## Pb2Y2ZnW2O12 [R-3, #148]
MACE-MPA-0+D3(BJ) (machine-learned potential) results
volume: 12.9 Å^3/atom

## Y2Ga2Ge2N [I4/mmm, #139], at p = 2.5 GPa
r²SCAN results
volume: 18.3 Å^3/atom

## TaRh2 [I41/amd, #141]
r²SCAN results
volume: 15.0 Å^3/atom

## Cu7Cd [Fm-3m, #225], -0.75% uniaxial strain parallel to [001]
PET-OMat-S (machine-learned potential) results
volume: 12.9 Å^3/atom

## ZrTa2Fe3 [P4/mmm, #123]
PET-OMat-S (machine-learned potential) results
volume: 14.9 Å^3/atom

## InRuO3 [Pnma, #62]
r²SCAN results
volume: 11.2 Å^3/atom

## Zn4S2SeTe [P3m1], +1% uniaxial strain along [0001]
r²SCAN results
volume: 22.6 Å^3/atom

## Y4GeBiSe2 [Cmmm, #65]
r²SCAN results
volume: 26.3 Å^3/atom

## Sb2O3 (antimony(III) oxide) [R-3c, #167]
r²SCAN-L results
volume: 15.7 Å^3/atom
experimental value: Sb2O3 (Fd-3m): volume = 17.10 Å³/atom (diffraction)

## NaAlSi [P4/nmm, #129]
r²SCAN results
volume: 20.7 Å^3/atom
experimental value: volume = 21.03 Å³/atom (diffraction)

## Pb6SSe4Te [Cm, #8], at p = 4.5 GPa
PET-OMat-S (machine-learned potential) results
volume: 27.9 Å^3/atom

## Cu3Au-type PtNi3, -1.5% uniaxial strain parallel to [110]
GGA-PBEsol results
volume: 11.6 Å^3/atom

## Pb2HgS2Cl2 [C2/m, #12], under biaxial strain of +2% in the (001) plane
GGA-PBEsol results
remark: doubtful: it relaxed to a cell whose proportions differ from the given one's by over 8%
volume: 29.1 Å^3/atom

## CsFeSb [P4/nmm, #129], at p = 8 GPa
GGA-PBEsol results
volume: 23.7 Å^3/atom

## VMn2 [Fd-3m, #227]
GGA-PBEsol results
volume: 11.4 Å^3/atom

## CdSnTe2 [P4/mmm]
DFT-LDA results
volume: 27.8 Å^3/atom